Calculated properties

ScBN2 in P4/mmm, #123 was studied in LDA (remark: without LO-TO splitting), where its highest optical phonon frequency at Γ equals 745 cm^-1.
6H-SiC was studied in PET-OMat-S+D3(BJ) (machine-learned potential), where its volume equals 10 Å3/atom. In experiments on SiC (P63mc), the volume is 10.36 Å³/atom (6-layer polytype, diffraction).
BiAs in R3m, #160 was studied in LDA, where its calculated E_g equals 0.0 eV.
Sn5CuO6 in Pmm2 was studied in SevenNet-0 (machine-learned potential) (remark: doubtful: it includes the strain energy of another functional's geometry), where its formation energy per atom equals -1.2 eV atom⁻¹.
Within PBEsol, MnTe in Fm-3m (spins alternating (111) planes) is found to have a volume of 23 Å3/atom. When MnTe (P63/mmc) is measured, the volume is 25.70 Å³/atom (300 K, diffraction).
Within r²SCAN, ScInO3 in P3m1, #156 (biaxially strained by +2.4% in the (11-20) plane) is found to have a volume of 12 Å3/atom.
NaCl-type VH was studied in PBEsol, where its ρ_calc equals 5.818 g/cm³, its mean NN distance equals 1.950 Å, its unit-cell edge length a equals 3.900 Å and its mean V-site bond distance (CN = 6) equals 1.950 Å. In experiments on VH (phase not stated), the density is 5.4 g/cm³.
Within AM05, rock-salt SnSe is found to have an incompressibility of 54 GPa. Experiment gives SnSe (Pnma) a bulk modulus of 31 GPa (isothermal).
Within r²SCAN, PdLi2H4 in I4/mmm, #139 is found to have a volume of 9 Å3/atom.
KCaZrTaO6 in F-43m was studied in r²SCAN (remark: doubtful), where its orientationally averaged effective hole mass (harmonic average) equals 1.410 mₑ.
ScH2Cl in P6/mmm, #191 was studied in PET-OMAD-S (machine-learned potential) (remark: without LO-TO splitting), where its highest optical phonon frequency at Γ equals 1346 cm^-1.
cubic perovskite SnCsBr3 was studied in vdW-DF-cx, where its incompressibility equals 22 GPa.
TlSbTe2 in R-3m, #166 was studied in PBE, where its incompressibility equals 30 GPa.
Hg3ZnTe4 in P-4m2 was studied in LDA, where its calculated E_g equals 0.0 eV.
Within PBEsol, TiLa2MgO6 in R-3, #148 is found to have a unit-cell edge length a of 5.568 Å, a lattice parameter c of 13.36 Å, a ρ_calc of 6.195 g/cm³ and a mean NN distance of 2.045 Å.
Within PBE, TaGaCGe in P3m1, #156 (biaxially strained by +2% in the (0001) plane) is found to have a unit-cell edge length a of 3.415 Å, a lattice parameter c of 14.20 Å, a ρ_calc of 7.765 g/cm³, a mean NN distance of 2.227 Å, a longest Ga bond length in the first coordination shell of 2.631 Å and a strain component in the direction normal to (0001) of -1.542 %.